Computed values

r2SCAN+D3(BJ)-ATM gives LaIr2Al3 (Cmcm) a V/N of 18.3 A^3/atom.

r2SCAN+D3(BJ) gives Y6SiC2I6 (C2/m, monoclinic) a V/N of 28.7 A^3/atom.

DFT-PBEsol gives Cu2Ni7La3 (C2/m, monoclinic) (remark: doubtful: it relaxed to a cell whose proportions differ from the given one's by over 8%) a V/N of 14.9 A^3/atom.

PET-OMat-S (machine-learned potential) predicts that Ni4Cu4AlIn5 (Amm2) has a V/N of 15.0 A^3/atom.

r2SCAN+D4 predicts that In4Cu2Ag (Fmm2, orthorhombic) has a V/N of 19.4 A^3/atom.

r2SCAN+D3(BJ)-ATM predicts that GaYGe (P3m1, trigonal) has a V/N of 20.7 A^3/atom.

HSE06+D3 gives ordered InSbSe0.5S0.5 (Pm, monoclinic) a V/N of 32.5 A^3/atom.

DFT-PBEsol predicts that ScMg5Ca4 (P4/mmm, tetragonal) has a V/N of 28.5 A^3/atom.

PET-MAD-S 1.6 (machine-learned potential) predicts that CdSn5Se6 (C2/m, monoclinic) has a V/N of 26.7 A^3/atom.

vdW-DF3-opt2 gives Zn3Sc2Ge (Fmmm, orthorhombic) a V/N of 16.8 A^3/atom.

DFT-HSE06 predicts that SnCaSr (F-43m, cubic) has a V/N of 39.3 A^3/atom. In experiments on SnCaSr (Pnma), the volume is 35.12 Å³/atom (diffraction).

MACE-MPA-0 (machine-learned potential) predicts that InTi3S6 (R-3, rhombohedral) has a V/N of 23.0 A^3/atom.

DFT-r2SCAN predicts that GeSi3C (R-3m, rhombohedral) has a V/N of 17.1 A^3/atom.

rVV10 gives PtSnTiSe6 (P312, trigonal) a V/N of 24.5 A^3/atom.

r2SCAN+D3(BJ) predicts that TaZr2Te6 (C2/m, monoclinic) has a V/N of 29.4 A^3/atom.

DFT-PBEsol predicts that AgMg2BaSi (Fmm2, orthorhombic) has a V/N of 24.5 A^3/atom.